Calculated properties

| Formula | Space group | Case | Functional | Result | measured |
|---|---|---|---|---|---|
| ordered Ga₀.₅Al₀.₅Bi | Pmc2₁ | - | MACE-MPA-0 (machine-learned potential) | B0 44 GPa | - |
| ordered Si₀.₅Ge₀.₅ | P6̄m2 | - | GW (G₀W₀@PBEsol) | theoretical minimum direct band gap 1.004 eV | - |
| ordered Hf₀.₅Zr₀.₅O₂ | P2₁/c | - | DFT-r2SCAN | mean atomic volume 12.7 Å3/atom | - |
| MoVS₃Te | P3m1 | (0001) in-plane biaxial strain of +2.4%, no out-of-plane cell relaxation | DFT (LDA) | net magnetization 0.06 μB per atom | - |
| ZnSnPAs | I2₁2₁2₁ | uniaxial [001] strain of -0.75% | SevenNet-l3i5 (machine-learned potential) | E_strain 0.214 meV per atom; uniaxial stress (tension positive) -0.362 GPa | - |
| CsO | Immm | at 2 GPa | DFT (LDA) | mean atomic volume 22.4 Å3/atom | CsO (Immm) at ambient pressure: volume 26.11 Å³/atom (diffraction) |
| orthorhombic Ba₂PrCu₃O₇ | - | - | DFT-PBEsol | mean atomic volume 13.3 Å3/atom | volume 13.85 Å³/atom (diffraction) |
| monoclinic ZrO2 | P21/c | -0.75% biaxial strain in the (010) plane | PET-OMat-S (machine-learned potential) | E_strain 1.102 meV per atom; mean in-plane stress σ∥ (positive = tensile) -1.768 GPa | - |